r²SCAN+D4 gives CsGdCdSe$_{3}$ (Cmcm) a spin moment at the Gd site of 6.99 μ_B.
r²SCAN+D4 gives sodium molybdate (Fd-3m) a cell volume per atom of 13 A^3/atom. Experimentally, it has a volume of 13.50 Å³/atom (298 K, diffraction).
revPBE+D3 gives magnesium ferrite (Imma) (remark: D3 may have made this false) a B$_{0}$ of 160 GPa. Experiment gives MgFe2O4 (alloy, Fd-3m) a bulk modulus of 176.3 GPa (ultrasonics at 300 MPa).
PBE0 predicts that B3 magnesium sulphide has an a-axis length of 5.663 Å. Experiment gives MgS (F-43m) a = 5.62 Å (zincblende).